SnSb2Te4 (space group R-3m) by N12-SX => computed smallest direct gap 0.500 eV
Ti2MoAl5 (space group Pmmm) by PET-OMAD-S (machine-learned potential) => Hill-averaged shear modulus GH 77.51 GPa, VRH-averaged elastic modulus E 191.5 GPa, Poisson's ratio from the Hill-averaged bulk and shear moduli 0.235, vL (polycrystal) 7.100 km/s, transverse elastic wave velocity in the polycrystal 4.176 km/s, ΘD (elastic) 555.6 K
W3Zn2CdGe6 (space group Fmmm) by HSE12 => computed band-gap energy 0.0 eV
argutite (GeO2), +1.6% uniaxial strain along [110] by revM11 => computed band-gap energy 9.6 eV [experiment: unstrained GeO2 (rutile, P42/mnm): band gap 4.68 eV]
Ca2LuWO6 (calcium lutetium tungsten oxide) (space group C2/m), on the lattice of Sr2LuWO6 by HISS => computed band-gap energy 0.0 eV
Zr3Pt4As4 (zirconium platinum arsenide) (space group I-42m) by GGA-PBEsol => bulk modulus K 128 GPa
HfWS2Te2 (space group P-6m2) by rVV10 => bulk modulus K 43 GPa
MgAlBF8 (space group Cm) by HSE06+D3(BJ) => enthalpy of formation -3.4 eV per atom
NiS (nickel sulfide) (space group R-3m) by PBEsol+DMFT => largest long-lived d-shell local moment in the paramagnetic state 0.098 Bohr magnetons, largest unscreened (instantaneous) d-shell local moment 1.093 Bohr magnetons, m*/m_band 1.296
Fe2Co (space group I4/mmm), at 4 GPa by GGA-PBEsol (remark: without LO-TO splitting) => highest optical phonon frequency at Γ 330 cm-1
Ti-Cd compound TiCd2 (space group P4/nmm) by r²SCAN+rVV10 => volume per atom 19 Å3/atom
AgCu5 (space group P4/mmm), -0.75% uniaxial strain along [110] by PET-OMAD-S (machine-learned potential) => lowest zone-centre optic mode frequency (negative when imaginary) 79.13 cm-1
Y3GaAl2N6 (yttrium gallium aluminum nitride) (space group P3m1) by M06-SX => computed band-gap energy 3.1 eV
Heusler TiPd2In by BEEF-vdW => enthalpy of formation -0.5 eV per atom
Y-Ir-Pd-Al compound Y3IrPd2Al3 (space group P-62m) by HSE => DOS within ~0.2 eV of EF 0.504 states/eV per atom
LiTaOsGe (lithium tantalum osmium germanide) (space group F-43m) by MS2 => computed smallest direct gap 1.639 eV
Sr-Pb-Bi compound SrPb2Bi (space group P4/mmm) by PET-MAD-S 1.6 (machine-learned potential) => bulk modulus K 39 GPa
Cd2Fe3Si (space group R-3m) by HSE => volume per atom 15 Å3/atom
CaPtGeSi2 (space group Fmm2) by HSE => volume per atom 18 Å3/atom
Ba-Mg-Zn-Ga compound BaMgZnGa2 (space group I-4m2), +2% uniaxial strain along [110], other dimensions held by HSE => DOS within ~0.2 eV of EF 0.392 states/eV per atom, ΔE vs. the undeformed cell 2.151 meV atom⁻¹, tension-positive uniaxial stress 1.409 GPa
AlTaSe4 (space group P2/c) by GGA-PBEsol => enthalpy of formation -0.6 eV per atom
pyrite-type SnN2 by PET-OMAD-S (machine-learned potential) => enthalpy of formation 0.2 eV per atom
ZnTe (zinc telluride) (space group P6422), +0.75% uniaxial strain along [0001] by DFT-LDA => lowest zone-centre optic mode frequency (negative when imaginary) 35.75 cm-1
BeTe (beryllium telluride) (space group P42/mnm) by HSE (remark: without LO-TO splitting) => highest optical phonon frequency at Γ 518 cm-1 [experiment: BeTe (F-43m): highest zone-centre phonon 461 cm⁻¹ (film, Raman scattering)]
Li2TlSbBr6 (space group R-3) by GAM => enthalpy of formation -1.1 eV per atom
Cs2CuAuBr6 (cesium copper gold bromide) (space group I4/mmm), on the lattice of Cs2CuAuI6 by WC => computed band-gap energy 1.0 eV
CdGaAsS (space group R3m), -1% biaxial strain in the (0001) plane by GW (G0W0@HSE06) => computed smallest direct gap 1.788 eV
Ag8BC3 (space group Pm-3m) by r²SCAN+rVV10 (remark: doubtful: it includes the strain energy of another functional's geometry) => enthalpy of formation 1.3 eV per atom
K2NiF4-type Ca2SiO4, +3% shear strain between [001] and [100] by HSE => average nearest-neighbor distance 1.941 Å, shortest center-to-vertex distance in the Si coordination polyhedron 1.783 Å, longest Si bond length in the first coordination shell 1.801 Å
In2BiSbS2 (space group Cm), -3% uniaxial strain along [010] by rVV10 (remark: without LO-TO splitting) => highest optical phonon frequency at Γ 254 cm-1
YS2 (yttrium sulfide) (space group C2/m) by BEEF-vdW => volume per atom 23 Å3/atom
KNaIn2I3Br (space group Pm) by PET-OMAD-S (machine-learned potential) => Hill-averaged shear modulus GH 5.92 GPa, VRH-averaged elastic modulus E 15.64 GPa, highest Γ-point phonon frequency of the simulation cell 134.3 cm-1, formation energy referenced to the P2/m phases of KNaIn2I4 and KNaIn2Br4 6.752 meV atom⁻¹, Poisson's ratio from the Hill-averaged bulk and shear moduli 0.320, vL (polycrystal) 2.326 km/s